First-principles data

Compound & Symmetry & Case & Method & Remark & Theoretical band gap [eV] & experimental value \\
\hline
natrite (soda ash) & - & - & HSE06@PBE & - & 5.7 & - \\
Ga2SeTe & P3m1, No. 156 & P3m1 ordered phase, 10% dissimilar pairs & PBEsol+D3 & - & 0.3 & GaTe0.5Se0.5 (alloy, monoclinic, C2/m): band gap = 1.8 eV (nanostructure, photoluminescence) \\
AlInO3 & P6_3/mmc, No. 194 & - & GW (G0W0 from PBEsol) & - & 3.8 & - \\
ZrS2 (zirconium(IV) sulfide) & P2_1/c, No. 14 & biaxial ε_∥ = -0.8%, (010) plane & PBE0@PBE & - & 2.1 & unstrained ZrS2 (P-3m1): band gap = 1.78 eV (single crystal, optical absorption) \\
Ni8GeSi7 & Cm & +1.6% biaxial strain in the (001) plane, other dimensions held & BLYP & - & 0.0 & - \\
Cd2S7SeZn6 & P3m1, No. 156 & biaxial ε_∥ = +1.6%, (0001) plane & PW91 & - & 1.5 & - \\
Pb4SSe3 & Pmm2 & - & vdW-DF-cx & doubtful & 0.4 & - \\
HfReS2Te2 & Imm2 & -1% biaxial strain in the (001) plane & DFT-PBE & - & 0.0 & - \\